DFT results

We ran HSE06 on LiLuGe$_{2}$O$_{6}$ [#163] and found that its calculated least direct gap is 6.16 eV.
When Ba2BiTaO6 [R-3] is calculated with HSE06, the calculated least direct gap is 3.64 eV, the density is 8.05 g/cm³ and the energy above competing phases is 25 meV/atom. When Ba2BiTaO6 (R-3) is measured, the band gap is 3.2 eV (film, 40 nm, optical absorption).
We ran HSE06 on KRaCl$_{3}$ [#63] and found that its calculated least direct gap is 6.16 eV.
When Na$_{3}$Zr$_{2}$Sn$_{2}$N$_{5}$ [#160] is calculated with HSE06, the calculated least direct gap is 1.90 eV.